{"compound": "WNbCN", "space_group": "P4/mmm", "method": "PET-OMat-S (machine-learned potential)", "average volume per atom [Å³ per atom]": 10.8}
{"compound": "SiGe", "space_group": "P-6m2", "system": "+0.75% biaxial strain in the (10-10) plane", "method": "HSE", "average volume per atom [Å³ per atom]": 21.6}
{"compound": "orthorhombic AuLaCa2Se4", "space_group": "Cmmm", "method": "HSE", "remark": "doubtful", "m_h* (harmonic average over directions) [m₀]": 0.330}
{"compound": "tetragonal MoZr4C4", "space_group": "I4/m", "method": "GGA-PBEsol", "C33 [GPa]": 434.8, "C44 [GPa]": 114.5, "isotropic Poisson ratio (VRH)": 0.223, "longitudinal sound velocity v_l (polycrystalline) [km s⁻¹]": 7.578, "polycrystalline transverse sound velocity [km s⁻¹]": 4.527, "θ_D from elastic constants [K]": 628.9}
{"compound": "hexagonal Co5Sc", "space_group": "P6/mmm", "method": "AM05", "magnetic moment [Bohr magnetons per atom]": 1.17}
{"compound": "Ti4Rh4Sb3As", "space_group": "P-43m", "method": "LAK", "average volume per atom [Å³ per atom]": 19.1}
{"compound": "tetragonal Mo8V3Ti", "space_group": "P-4m2", "method": "GGA-PBEsol", "magnetic moment [Bohr magnetons per atom]": 0.09}
{"compound": "CrGaBr2F", "space_group": "P4/mmm", "system": "spins alternating (110) planes", "method": "r²SCAN", "maximum local spin moment [μB]": 3.415}
{"compound": "MoTlF6", "space_group": "Fm-3m", "method": "GGA-PBEsol", "density of states within about 0.2 eV of the Fermi energy [states/eV per atom]": 1.036, "spin polarization near the Fermi level [%]": 100, "maximum local spin moment [μB]": 0.815}
{"compound": "tetragonal Au2USi2", "space_group": "I4/mmm", "method": "HISS", "density of states within about 0.4 eV of the Fermi energy [states/eV per atom]": 0.181, "maximum local spin moment [μB]": 2.725, "experiment": "ordered moment = 0.9 μB (for U, give or take 0.1, in an up-up-down pattern of equal moments, at 2 K, by neutron diffraction and magnetisation, on a single crystal)"}
{"compound": "triclinic BiF4", "space_group": "P1", "method": "HSE06+D3(BJ)", "calculated minimum direct energy gap [eV]": 2.474}
{"compound": "tetragonal SnCa3O5", "space_group": "I4/mcm", "method": "DFT-LDA", "average volume per atom [Å³ per atom]": 13.1}
{"compound": "cubic TiCd6O8", "space_group": "Fm-3m", "method": "SevenNet-0 (machine-learned potential)", "remark": "without LO-TO splitting", "highest-frequency Γ mode without LO–TO splitting [cm-1]": 533}
{"compound": "tetragonal CrCu2GeSe4", "space_group": "I-42m", "system": "-1.5% isotropic strain within the (001) plane", "method": "r²SCAN", "density of states within about 0.2 eV of the Fermi energy [states/eV per atom]": 0.405, "spin polarization near the Fermi level [%]": 90.43, "maximum local spin moment [μB]": 3.712}
{"compound": "tetragonal InCd2LiSe4", "space_group": "I-42m", "system": "+3% (001) biaxial strain, out-of-plane dimension fixed", "method": "HSE", "electron effective mass [m₀]": 0.17}
{"compound": "tetragonal VTa3O8", "space_group": "I-42m", "method": "GGA-PBEsol", "average volume per atom [Å³ per atom]": 10.2}
{"compound": "monoclinic C3BrN", "space_group": "P21/m", "method": "HSE06+D3", "average volume per atom [Å³ per atom]": 20.5}
{"compound": "monoclinic In3AlScYTe6", "space_group": "C2", "system": "C2 ordering, 53% unlike pairs", "method": "GGA-PBEsol", "average volume per atom [Å³ per atom]": 29.0}
{"compound": "monoclinic Ni4Pt3Co2Mn3", "space_group": "P2/m", "system": "+2.25% shear deformation between [100] and [010]", "method": "LDA (VWN)", "density of states within about 0.4 eV of the Fermi energy [states/eV per atom]": 1.323, "spin polarization near the Fermi level [%]": 11.69, "maximum local spin moment [μB]": 3.036}
{"compound": "tetragonal CdLi2GeS4", "space_group": "I-42m", "method": "PET-MAD-S 1.6 (machine-learned potential)", "enthalpy of formation [eV/atom]": -1.02}
{"compound": "monoclinic ScSbSe3", "space_group": "P21/m", "system": "-0.8% isotropic strain within the (001) plane", "method": "r2SCAN+D3(BJ)", "m_h* (harmonic average over directions) [m₀]": 0.595, "strain energy E_s [meV/atom]": 1.016, "mean in-plane normal stress in the tension-positive convention [GPa]": -0.784}
{"compound": "BaSrPd2Rh4In8", "space_group": "P2/m", "method": "r²SCAN", "density of states within about 0.4 eV of the Fermi energy [states/eV per atom]": 0.489}
{"compound": "MnFe2Si3", "space_group": "Cmmm", "system": "on the lattice of MnFe2Ge3", "method": "HSE", "magnetic moment [Bohr magnetons per atom]": 1.39}
{"compound": "orthorhombic Ru3W", "space_group": "Imm2", "system": "-1.5% [001] uniaxial strain", "method": "PET-OMAD-S (machine-learned potential)", "strain energy E_s [meV/atom]": 3.608, "axial stress under uniaxial loading (tensile positive) [GPa]": -5.481}